Simulation summary

[rSCAN] wurtzite AlSb (P63mc), (11-20) surface, 10.9 Å film: ionization energy = 5.3 eV; vs lab value: AlSb (F-43m): ionisation energy = 5.2 eV
[PET-OMat-S (machine-learned potential)] TaNb3 (Fm-3m): energy of formation = 0.0 eV/atom
[r2SCAN] ordered Sn₀.₅Ge₀.₂₅Si₀.₂₅ (R3m), (112̄0) face, hydrogen-terminated film, 8.5 Å thick: ionization energy = 4.6 eV
[LDA] GeSb₂S₄ (R3m), substitutional tin on the antimony site (site 1 of 2), substituted fraction x = 1/8: substitution energy = -0.5 eV
[PET-OMAD-S (machine-learned potential)] WMoSeTe₃ (P3m1), substitutional antimony on the selenium site, substituted fraction x = 1/4 (remark: doubtful: it includes the strain energy of another functional's geometry): substitution energy = 1.4 eV
[r2SCAN] InN (F-43m): volume = 16 Å³/atom; vs lab value: InN (P63mc): volume = 15.39 Å³/atom (diffraction)
[PBEsol] MgCd₂SeTe₂ (Cm), (010) face, slab thickness = 9.0 Å: surface energy = 0.3 J/m2
[HSE06@PBE] LiGaAsI (R3m), (112̄0) face, slab thickness = 8.3 Å: ionization energy = 5.6 eV
[PET-OMat-S (machine-learned potential)] ordered GaTe₀.₅Se₀.₅, neutral selenium monovacancy in a sheet, 36-atom simulation cell, with respect to the elemental phases: defect formation energy = 2.9 eV
[PBE+U] chalcostibite CuSbS₂, (100) face, slab thickness = 9.2 Å (remark: doubtful: it includes the strain energy of another functional's geometry): surface energy = 0.3 J/m2
[HSE06+D3(BJ)] ordered GaAs₀.₂₅Sb₀.₇₅ (Cm), (010) face, slab thickness = 8.5 Å: electron affinity = 3.7 eV
[LDA] In5GaP6 (Pm): mean distance from P to its 4 nearest neighbours = 2.496 Å
[PBEsol] Al, slab model of the (110) surface, thickness of about 10 Å, with substitution of the outermost Al by Ni: mean distance to the nearest neighbour = 2.404 Å, height between the outermost atoms = 7.244 Å, distance from a replaced site to the nearest atom of the rest of the film = 2.258 Å
[HSE06] Al₆C₃N₂ (R3̄m), neutral carbon monovacancy (4-fold site), 33-atom supercell: calculated gap between filled and empty levels = 0.036 eV, largest spin moment on one atom = 0.065 μB
[PBEsol] ZrS₂ (P2₁/c), (001) face, slab thickness = 6.2 Å: ionization energy = 6.4 eV; vs lab value: ZrS2 (P-3m1): ionisation energy = 6.9 eV (single crystal, (001) face, photoemission threshold)
[PBE] ordered PbSi₁.₅Ge₂.₅ (Cm): volume = 26 Å³/atom